compound	symmetry	system	theory	volume [Å³ per atom]	experiment
Mg3Zn3S5Se	P3m1	-	r2SCAN meta-GGA	21.6	-
cadmium telluride (CdTe)	-	-	DFT (PBE)	36.3	volume 34.01 Å³/atom (diffraction)
orthorhombic tungsten molybdenum carbide (WMoC2)	#25	-	DFT (PBEsol)	10.3	-
tetragonal Co-Rh-Al compound CoRh4Al5	#83	at 20 GPa	DFT (PBEsol)	11.8	-
trigonal Nb-Ru-Al compound NbRu3Al2	#164	-	PET-OMat-S (machine-learned potential)	14.4	-
HfTi2CN2	P-3m1	-	DFT (PBEsol)	10.3	-
rhombohedral BiSbSTe2	#160	-	r²SCAN+rVV10	30.9	-
rhombohedral silver cobalt oxide (AgCoO2)	#166	-	DFT (PBEsol)	10.4	-